Simulation summary

SnNi$_3$Mg$_2$ (P6$_3$/mmc) by r²SCAN → volume 14.8 Å³/atom
Fr$_2$SiS$_3$ (P4$_2$/m) by r²SCANh → volume 37.4 Å³/atom
Sc2Hf2ZrPt5 (P4/mmm) by r²SCAN → volume 18.2 Å³/atom
ScTl$_2$CsCl$_6$ (F-43m) by r²SCAN+rVV10 → volume 32.2 Å³/atom
iron uranate (I4$_1$/amd) by r²SCAN+U → volume 13.3 Å³/atom; vs experiment: FeUO4 (Pbcn): volume 12.42 Å³/atom (diffraction)
Li$_4$H$_2$B$_4$O$_9$ (C2) by r²SCAN+rVV10 → volume 7.2 Å³/atom
Li$_{12}$Si$_2$B$_3$ (P6/mmm) by GGA-PBE → volume 14.0 Å³/atom
BaCs$_2$AsI (P4/nmm) by GGA-PBE → volume 53.4 Å³/atom
chalcopyrite silver thiogallate (I-42d) by r²SCAN → volume 21.5 Å³/atom; vs experiment: volume 21.15 Å³/atom (diffraction)
Al$_4$Fe$_5$Mn$_2$V$_2$ (Cmcm) by r²SCAN → volume 12.0 Å³/atom
ThMnNi4 (P63mc) by r²SCAN → volume 14.3 Å³/atom
Ru$_2$Sc$_3$C$_3$ (Cmcm) by r²SCAN → volume 12.8 Å³/atom
AcLiSe$_2$ (P3m1) by r²SCAN+rVV10 → volume 30.5 Å³/atom
diiodine trioxide (C2) by r²SCAN+rVV10 → volume 20.0 Å³/atom
SnIrTa (F-43m) by r²SCAN → volume 19.8 Å³/atom
Rb2MoF6 (I4/mmm) by r²SCAN+U → volume 18.1 Å³/atom
MgIn2Se4 (P21/m) by r²SCAN+rVV10 → volume 27.4 Å³/atom
OsMnO$_4$ (P2$_1$/c) by r²SCAN → volume 10.1 Å³/atom
Si$_5$Br$_{12}$ (R3) by r²SCAN+D4 → volume 31.9 Å³/atom
SnZnCs$_2$S$_4$ (C2) by r²SCAN+rVV10 → volume 31.6 Å³/atom
NaMn2O4 (Pnma) by r²SCAN+U → volume 10.1 Å³/atom
AlLuB$_2$O$_6$ (C2/c) by GGA-PBE → volume 8.7 Å³/atom
Ni$_4$HfAs$_2$ (P4$_2$/mnm) by r²SCAN → volume 13.0 Å³/atom
rhombohedral iron trifluoride (R-3c) by r²SCAN+U → volume 12.8 Å³/atom; vs experiment: volume 12.98 Å³/atom (diffraction)
Zr$_2$Te$_3$I (Pm) by rev-vdW-DF2 → volume 30.5 Å³/atom
CsPbBr2Cl (P4/mmm) by r²SCAN+rVV10 → volume 39.0 Å³/atom
Ca$_2$SrCl$_6$ (C2/c) by r²SCAN → volume 26.2 Å³/atom
SrBa$_2$Si$_3$O$_9$ (Cmc2$_1$) by r²SCAN → volume 15.6 Å³/atom
LiBe$_2$BO$_3$F$_2$ (C2) by r²SCAN+rVV10 → volume 9.2 Å³/atom
In$_3$Pt$_5$K$_4$ (Amm2) by r²SCAN → volume 22.6 Å³/atom
AgTlS (P4/nmm) by r²SCAN+rVV10 → volume 23.1 Å³/atom
InZr$_6$Sc$_2$ (P3m1) by r²SCAN → volume 23.2 Å³/atom